First-principles data

Compound, Space group, Case, Theory, Computed minimum direct energy gap [eV], measured
SnGeSe4, "C2, #5", uniaxial strain ε = -3% along [100], MS2, 1.946, -
thiogallate-type cadmium aluminum selenide, -, -, LDA, 1.898, "band gap 3.08 eV (13 K, optical energy gap)"